First-principles data

Calculations on the (001) face of strontium hexafluorotitanate (SrTiF6) (Fm-3m) (12.8 Å film) with optB88-vdW yield a calculated band-gap energy of 4.6 eV.
With SevenNet-l3i5 (machine-learned potential), we obtain for the F_i^{×} defect in Cd5MgS6 (R3) (24-atom cell, from the pure elements) a formation enthalpy of -2.4 eV.
With N12, we obtain for a (11-20)-cut slab of NiCo2TaSi5 (about 8 Å thick (on the ordered crystal's own axes), with Pt for the outermost Co) a DOS within ~0.2 eV of EF of 0.413 states/eV per atom.
Calculations on CuCo3 (P4/mmm) with MEAM (force field) yield a GH of 78.52 GPa, an isotropic Young's modulus in the Voigt–Reuss–Hill (VRH) scheme of 206.5 GPa, a C11 of 304.8 GPa, a C12 of 104.9 GPa, a C13 of 147.2 GPa and a C33 of 264.9 GPa.
With r2SCAN, we obtain for Zn2Cu4Si2Te7Se (P1) a ΔE_mix vs. P1 Cu2ZnSiTe4 and P1 Cu2ZnSiSe4 of 9.475 meV atom⁻¹.
Calculations on Cu5Ge (C2/m) with r2SCAN yield a DOS within ~0.2 eV of EF of 0.284 states/eV per atom.
Calculations on the Ge_Bi defect (site 1 of 3) in InBi3Se6 (Cm) (1 in 9) with rVV10 (remark: doubtful: the moment doesn't fit the electron count, so bands are partly filled on this k-mesh) yield a calculated widest DOS gap near the Fermi level EF of 0.275 eV and a calculated E_LUMO − E_HOMO of 0.000 eV. As measured, Bi1.5In0.5Se3 (alloy, R-3m) has a band gap of 0.6 eV (film, optical).
With mBEEF, we obtain for the V_Sr^{×} defect (8-fold site) in AlAu2Sr2 (C2/m) (30-atom cell) a DOS within ~0.4 eV of EF of 0.585 states/eV per atom.